BaSr$_2$Ru$_3$O$_9$ [Cmmm], -4.5% biaxial strain in the (100) plane
functional: DFT-PBE
theoretical energy band gap: 0.00 eV

Sr2NbTiO6 [P4/mmm]
functional: MACE-MPA-0 (machine-learned potential)
VRH shear modulus G: 89.23 GPa
Young's modulus (Voigt–Reuss–Hill average): 227.5 GPa
elastic stiffness c11: 283.6 GPa
elastic stiffness c12: 124.1 GPa
elastic stiffness c13: 94.31 GPa
elastic stiffness c33: 322.2 GPa

beta-zirconium nitride chloride, at 1.5 GPa
functional: PBE+D3(BJ)
static ε$_r$: 12.5

NbWV$_2$O$_8$ [P2/m], +1.5% uniaxial strain along [100]
functional: DFT-PBEsol
theoretical energy band gap: 0.00 eV

VMoSe5 [I4mm]
functional: revPBE
density of states within about 0.2 eV of the Fermi energy: 0.677 states/eV per atom

FeCo$_2$Ni [Cmmm], -0.5% biaxial strain in the (001) plane
functional: MACE-MPA-0 (machine-learned potential)
strain energy per atom: 0.569 meV atom⁻¹
average in-plane stress (tensile positive): -1.643 GPa

Ge$_3$Bi$_2$Te$_6$ [R3m], -0.5% biaxial strain in the (0001) plane
functional: r²SCAN+rVV10
unit cell dimension a: 4.223 Å
unit-cell parameter c: 65.06 Å
density: 6.949 g/cm^3
mean nearest-neighbor separation: 2.934 Å
shortest center-to-vertex distance in the Te coordination polyhedron: 2.807 Å
longest Te–neighbour distance in the first coordination sphere: 3.269 Å
experiment: unstrained Ge3Bi2Te6 (R3m): density 7.15 g/cm³ (directly measured density); unstrained Ge3Bi2Te6 (R3m): a = 4.273 Å (powder X-ray diffraction)

AgCu$_2$Sn [F$\bar{4}$3m]
functional: DFT (LDA)
heat of formation: 0.12 eV per atom

BiSbSe$_3$, 2D sheet
functional: DFT-PBEsol
electron affinity χ: 5.03 eV

hexagonal lithium phosphide [P6$_3$/mmc], +1% biaxial strain in the (0001) plane
functional: DFT-PBEsol
strain energy per atom: 1.058 meV atom⁻¹
average in-plane stress (tensile positive): 1.175 GPa

alpha-PbO2-type tin dioxide [Pbcn]
functional: DFT-PBEsol
remark: doubtful
static ε$_r$: 13.0
experiment: SnO2 (cassiterite, P42/mnm): static permittivity 14 (natural mineral grains)

GeGa$_2$Te$_4$ [R$\bar{3}$m], on the lattice of GeIn2Te4
functional: DFT-PBEsol
theoretical energy band gap: 0.00 eV

HfTaPd$_2$Si$_4$ [Pm], -1% biaxial strain in the (100) plane
functional: PET-OMat-S (machine-learned potential)
strain energy per atom: 1.887 meV atom⁻¹
average in-plane stress (tensile positive): -2.033 GPa

CoIr [P4mm]
functional: PW91
density of states within about 0.4 eV of the Fermi energy: 1.286 states/eV per atom
spin polarization near the Fermi level: -21.34 %
largest local magnetic moment (spin contribution): 1.788 μ_B

Ba$_2$AlSbO$_6$ [P4/mmm]
functional: HSEsol
theoretical minimum direct band gap: 1.885 eV

HfZr3C4 [C2/m], +3% biaxial strain in the (010) plane
functional: DFT-PBEsol
density of states within about 0.2 eV of the Fermi energy: 0.152 states/eV per atom